* GeSiN2O (space group Cc), -1.5% biaxial strain in the (010) plane: PBEsol lattice constant a 9.011 Å, lattice constant b 5.685 Å, lattice constant c 4.916 Å, density 3.817 g/cm³, mean distance to the nearest neighbour 1.693 Å, shortest distance from Si to its first shell of neighbours 1.628 Å
* GePbC2 (space group R3m): r2SCAN+rVV10 density of states within about 0.2 eV of the Fermi level 0.338 states/eV per atom, mean Fermi velocity 5.021 10⁵ m/s
* TiTaCSi (space group R3m), at 4.5 GPa: PBE change in volume -2.356 %
* Cd2SeTe (space group P-4m2): PBEsol (remark: without LO-TO splitting) highest zone-center phonon frequency 170 cm-1
* TaWMoN3 (space group R3): SevenNet-0 (machine-learned potential) lowest optical phonon at the zone centre (negative if imaginary) 96.32 cm⁻¹
* Ag6ZnSn (space group Pmm2), +1.2% biaxial strain in the (100) plane: PET-OMAD-S (machine-learned potential) energy relative to the unstrained cell 2.150 meV/atom, mean in-plane stress, positive in tension 1.659 GPa
* NiFe (space group R-3m), +1.5% biaxial strain in the (0001) plane: EAM (force field) volume 10.8 Å³/atom; vs measured: unstrained NiFe (P4/mmm): volume = 11.49 Å³/atom (diffraction)
* PtFe (space group Pm-3m): LDA (remark: not the ground state) net magnetic moment 1.66 μB/atom; vs measured: PtFe (P4/mmm): net moment = 1.7 μB/atom
* V4CN3 (space group P3m1), -2.25% uniaxial strain along [11-20]: PBE volume 10.9 Å³/atom
* α-Cr2O3: rigid-ion Morse (force field) volume 9.8 Å³/atom; vs measured: volume = 9.65 Å³/atom (diffraction)
* Mo2S3Se (space group P3m1): PBE+D3(BJ) (remark: without LO-TO splitting) highest zone-center phonon frequency 462 cm-1
* Ga2Al2SiO8 (space group C2/m): PBE volume 10.2 Å³/atom